First-principles data

Task: estimate the GLLB-SC result for monoclinic ordered GeS₀.₂Te₀.₈ (space group Cm) (+2.4% biaxial strain in the (001) plane, other dimensions held).
Answer: calculated VBM–CBM gap 0.82 eV

Experimentally, Ba2YNbO6 (Fm-3m) has a band gap of 3.8 eV (powder, diffuse reflectance).
Task: estimate the revPBE result for tetragonal Ba₂YNbO₆ (space group P4/mmm) (P4/mmm order with 33% unlike pairs).
Answer: calculated VBM–CBM gap 0.20 eV

In the lab, unstrained YNbO4 (C2/c) shows an optical gap of 4.3 eV (luminescence excitation spectrum).
Task: estimate the PBE0@PBE result for monoclinic YNbO₄ (space group P2₁/c) (+2.4% uniaxial strain along [001]).
Answer: calculated VBM–CBM gap 4.65 eV

Task: estimate the revTPSS result for orthorhombic Zr₂VCo₃Si₃ (space group Amm2).
Answer: calculated VBM–CBM gap 0.00 eV

Q: What does HSE06@PBE give for tetragonal InSi₂TaO₈ (space group I4̄m2)?
A: The calculated VBM–CBM gap is 5.56 eV.

Task: estimate the GGA-PBEsol result for a two-dimensional structure of SnSe (+2% biaxial strain in its plane) (remark: doubtful: the k-points may have missed a band edge, or a crossing of bands).
Answer: calculated VBM–CBM gap 0.90 eV

Q: What does GW (G₀W₀@PBE) give for trigonal ScGe₂SbSe₅ (space group P3m1)?
A: The calculated VBM–CBM gap is 0.90 eV.

Task: estimate the B3LYP result for trigonal ordered Mo₀.₅W₀.₅S₀.₅Se₁.₅ (space group P3m1) (-1.5% uniaxial strain along [0001]).
Answer: calculated VBM–CBM gap 1.58 eV

Task: estimate the GGA-PBE result for monoclinic CoAu₂Cu (space group C2/m).
Answer: calculated VBM–CBM gap 0.00 eV

Q: What does WC give for VPtNi (space group Pmmm) (+3% biaxial strain in the (001) plane)?
A: The calculated VBM–CBM gap is 0.00 eV.

Task: estimate the GGA-PBEsol result for BaHfAu8Sb4 (space group C2/m).
Answer: calculated VBM–CBM gap 0.00 eV

Task: estimate the HSE06@PBE result for trigonal ordered Mg₀.₅Zn₀.₅Te (space group P3m1).
Answer: calculated VBM–CBM gap 2.30 eV

Experimentally, unstrained MnNi3 (ordered fcc, Pm-3m) has a band gap of 0 eV (metallic, no gap).
Q: What does LDA (VWN) give for L12 MnNi₃ (space group Pm3̄m) (+2% uniaxial strain along [111])?
A: The calculated VBM–CBM gap is 0.00 eV.

Task: estimate the r²SCAN result for tetragonal ScTaO₄ (space group I4̄m2) (+3% uniaxial strain along [100]).
Answer: calculated VBM–CBM gap 3.10 eV

Task: estimate the r2SCAN+rVV10 result for hexagonal ScPbAsBr₂ (space group P6̄m2) (on the lattice of ScPbPBr2).
Answer: calculated VBM–CBM gap 1.18 eV

Task: estimate the GGA-PBEsol result for cubic MgInGe (space group F4̄3m).
Answer: calculated VBM–CBM gap 0.00 eV